Computed values

Formula	Space group	System	Theory	Remark	CBM depth below vacuum [eV]	measured
BiSbI2Br4	-	nanosheet	HSE06	-	4.07	-
rocksalt lead(II) telluride(0 0 1) surface	Fm-3m	film 6.4 angstroms in thickness	TPSS	doubtful: the k-points may have missed a band edge, or a crossing of bands	3.10	PbTe (Fm-3m): electron affinity = 4.6 eV (photoemission)
BiSbTe3	Cm	sheet, 2 layers	PBEsol+D3	-	4.23	-
GeSb2Se2Te2	R3m	nanosheet, 1 layer thick	SCAN	doubtful	5.22	-
ordered Si0.5Ge0.5C(1 0 0) surface	P-4m2	film thickness: 4.7 Å, termination: H	SCAN	-	2.01	-
ordered In0.2Ga0.4Al0.4As(0 1 0) surface	Cm	film 8.2 angstroms in thickness	LDA	-	4.12	-
ZrSnS4	P2/m	nanosheet, number of layers: 3	r2SCAN+rVV10	-	6.44	-
CaMg2Bi2(0001) surface	P-3m1	film 7.6 angstroms in thickness	PBE	-	3.36	-
InSbTe3	R3m	nanosheet, number of layers: 2	PBE+D3(BJ)	doubtful	4.49	-
iron thiophosphate (FePS3)	-	nanosheet	LDA	-	4.59	-
boron nitride (BN)	F-43m	(1 1 0)-oriented surface, film 11.5 angstroms in thickness	RPBE	-	4.01	BN (cubic, F-43m): electron affinity = -0.3 eV
α-germanium monotelluride(11-20) surface	R3m	film 10.6 angstroms in thickness	PBE	-	4.20	GeTe (R3m): electron affinity = 4.2 eV (2e+20 carriers per cm³, from Al-Al2O3-GeTe junction, tunnelling)
ordered ZnSe0.5Te0.5(11-20) surface	R3m	film 4.1 angstroms in thickness	HSE06@PBE	-	2.86	-
ordered Hf0.75Zr0.25Se2	C2/m	nanosheet, number of layers: 2	LDA	-	5.41	-
Al2NP(11-20) surface	P3m1	film 5.2 angstroms in thickness	PBE	-	3.97	-
Al4C2Si	-	(11-20) film, about 7 Å thick (on the ordered crystal's own axes), with Sn for the outermost Si	PBE	-	4.05	-
TiSnS4(1 1 0) surface	Imma	film 12.5 angstroms in thickness	PBEsol	-	5.57	-
ordered Mg0.2Zn0.8O(1 0 0) surface	I-4	film 14.4 angstroms in thickness	PBEsol	-	4.87	Mg0.2Zn0.8O (P63mc): electron affinity = 3.7 eV (film, UPS and UV-vis Tauc gap)
low quartz (silicon dioxide)	-	(0001)-oriented surface, film 9.1 angstroms in thickness	HSEsol	-	4.35	SiO2 (amorphous): electron affinity = 0.9 eV (300 K, approximate)
ordered In0.5Ga0.5P(11-20) surface	P3m1	film 6.0 angstroms in thickness	HSE06@PBE	-	4.22	-
InGaN2	P3m1	(11-20) surface, 8.4 Å film	HSE06@PBE	-	4.44	-
CdI2-type magnesium dibromide	-	nanosheet, 1 layer thick	HSE06	-	2.12	-
ordered Ge0.5Si0.5O2(1 1 0) surface	C2221	film 10.0 angstroms in thickness	PBE	-	4.66	-
Mo3Te2Se4	-	nanosheet	PBE	-	3.78	-
tantalum(V) oxide (Ta2O5)	Cmmm	(0 1 0)-oriented surface, film 19.4 angstroms in thickness	r²SCAN	-	4.47	Ta2O5 (phase not stated): electron affinity = 3.3 eV
zinc-blende ZnS	F-43m	(110) surface, 15.1 Å film	PBE	-	3.61	electron affinity = 3.8 eV ((110) face, photoemission ionisation energy minus band gap)
Al3P2As(1 0 0) surface	Pmn21	film 5.9 angstroms in thickness	HSE06@PBE	-	4.91	-
alpha-titanium(III) chloride	R-3	nanosheet, 1 layer thick	r2SCAN+rVV10	-	5.25	-
GeO2	Pa-3	(001) surface, 4.8 Å film	PBEsol+D3	-	6.39	-
ordered HgS0.5Te0.5(11-20) surface	R3m	film 8.8 angstroms in thickness	PBE	-	4.42	-
cubic diamond (carbon)	-	(1 1 1)-oriented surface, film thickness: 8.2 Å, termination: H	PBEsol	-	0.85	-
lanthanum lutetium oxide (LaLuO3)	P3m1	(11-20)-oriented surface, film 5.6 angstroms in thickness	PBE	-	1.50	-